[HSE06@PBE] monoclinic ZrCdY2O6 [P2_1/c, #14], -1.5% uniaxial strain along [100]: calculated smallest valence-to-conduction band gap at the same k-point = 3.550 eV
[DFT-PBE] VS2, 2D form: work function Φ = 5.44 eV
[DFT-PBE] Ga3Te2Se, sheet, +4.5% biaxial strain in its plane: strain energy per atom = 24.49 meV per atom, avg. in-plane σ_2D (tension > 0) = 2.108 N/m
[DFT-r2SCAN] tetragonal Tc2ThSi2 [I4/mmm, #139], +1.6% biaxial strain in the (001) plane, other dimensions held: minimum optical phonon frequency ω_min at the Γ point (imaginary modes negative) = 60.59 cm-1
[DFT-PBEsol] δ-Ni2Si: theoretical density = 7.581 g/cm^3, average distance from each atom to its closest neighbor = 2.301 Å, unit-cell edge length a = 4.916 Å, lattice constant b = 3.700 Å, c-axis length = 7.008 Å, mean distance d_avg of the 13 nearest atoms from the Ni site = 2.521 Å; vs experimental value: density 7.51 g/cm³ (orthorhombic, calculated from X-ray lattice constants), a = 4.99, b = 3.72, c = 7.03 Å (diffraction, on the paper's own axes)
[DFT-PBE] MnCu3 [Cmmm], +0.75% uniaxial strain along [010] (remark: not the ground state): N(E) within ~0.2 eV of E_F = 0.452 states/eV per atom, Fermi-surface average of v_F = 4.554 10⁵ m/s, electron spin polarization in an energy window around E_F = -34.97 %, highest spin magnetic moment among all atomic sites = 3.379 μB
[DFT (LDA)] Ge2CO6 [C222] (remark: doubtful): direction-averaged hole mass m_h (harmonic mean) = 2.812 m0
[SevenNet-0 (machine-learned potential)] trigonal Sn2CuPd [P-3m1, #164]: minimum optical phonon frequency ω_min at the Γ point (imaginary modes negative) = 36.16 cm-1
[DFT-PBEsol] tetragonal HfSiO4 [I-4m2, #119]: direction-averaged hole mass m_h (harmonic mean) = 5.214 m0
[MACE-MPA-0+D3(BJ) (machine-learned potential)] triclinic As2S3 [P-1, #2], -2.25% uniaxial strain along [100] (remark: doubtful: a label or description may not fit the structure that was computed): volume = 23.9 Å³/atom; vs experimental value: unstrained As2S3 (P-1): volume 24.42 Å³/atom (diffraction)
[DFT (LDA)] 2H-ZnS, started as wurtzite: energy relative to the P63mc phase = 2.40 meV per atom
[DFT (LDA)] tetragonal CsAsTe2 [P4/mbm, #127]: N(E) within ~0.2 eV of E_F = 0.707 states/eV per atom
[rVV10] trigonal Ge2As2Te5 [P3m1, #156]: formation energy per atom = -0.04 eV/atom
[rev-vdW-DF2] BiSbSe3, 2D form (remark: doubtful): E_vac − E_VBM = 5.86 eV
[DFT-PBE] monoclinic Ru3Mn [P2/m, #10], on the lattice of MnFe3: calculated band-gap energy = 0.00 eV
[DFT (LDA)] monoclinic MoTiSnSe6 [Cm, #8], on the lattice of SnTiMoS6: calculated band-gap energy = 0.00 eV
[DFT-PBEsol] Pb2Cd3SiCl18, 2D form: E_vac − E_VBM = 7.64 eV
[DFT-r2SCAN] cubic CrTiC2 [Fd-3m, #227]: net spin moment = 0.42 μB/atom
[DFT-PBEsol] rhombohedral NiCo4Si10 [R-3m, #166]: formation energy per atom = -0.58 eV/atom
[RPBE] orthorhombic TiLaNO2 [Pmma, #51]: average electron effective mass = 0.47 m0
[DFT-r2SCAN] cubic SnHfCa2O6 [Fm-3m, #225] (remark: doubtful: it includes the strain energy of another functional's geometry): formation energy per atom = -3.00 eV/atom
[GLLB-SC] Ge4SSeTe2, 2D form, +3% biaxial strain in its plane: calculated band-gap energy = 1.37 eV
[PET-OMAD-S (machine-learned potential)] TiCo2Al2 [I4mm], +2% uniaxial strain along [100]: volume = 12.5 Å³/atom
[MACE-MPA-0 (machine-learned potential)] monoclinic LuPO4 [P2_1/c, #14]: volume = 11.1 Å³/atom; vs experimental value: LuPO4 (I41/amd): volume 11.40 Å³/atom (diffraction)